Simulation summary

ilmenite-type MgGeO3 (space group R-3), (0001) surface, 13.9 Å film by DFT-PBEsol -> calculated smallest direct gap 3.727 eV; vs expt.: bulk MgGeO3 (Pbca): optical gap 5.68 eV (polycrystal, 295 K, diffuse reflectance)
2H-SiC(10-10), d_slab = 5.3 Å, hydrogen termination by HSE06@PBE -> calculated smallest direct gap 4.611 eV; vs expt.: bulk SiC (3C, F-43m): smallest direct gap 6.0 eV (298 K)
CsCl, (110)-oriented film, thickness t ≈ 8 Å by PBE0@PBE -> calculated smallest direct gap 6.320 eV
Bi5SbSeTe8 (space group Cm, #8), 2D slab, layer count 2 by PBE+D3 -> calculated smallest direct gap 0.595 eV
α-PbO (space group P4/nmm, #129), 2D slab, number of layers: 1 by RPBE -> calculated smallest direct gap 2.756 eV; vs expt.: bulk PbO (P4/nmm): smallest direct gap 2.84 eV (300 K, optical absorption)
gamma-GaSe (space group R3m, #160) by GLLB-SC -> calculated smallest direct gap 1.749 eV; vs expt.: band gap 2.01 eV (295 K, photoluminescence peak)
ordered Mg0.25Zn0.75O(010) (space group Amm2, #38), 11.9 Å thick film by HSE06@PBE (remark: doubtful: the k-points may have missed a band edge, or a crossing of bands) -> calculated smallest direct gap 0.230 eV; vs expt.: Mg0.25Zn0.75O (alloy, P63mc): band gap 3.83 eV (film, optical absorption)
diamond cubic Si(111), d_slab = 9.4 Å, hydrogen termination by PBE0@PBE -> calculated smallest direct gap 3.218 eV; vs expt.: bulk Si (Fd-3m): smallest direct gap 3.4 eV (300 K)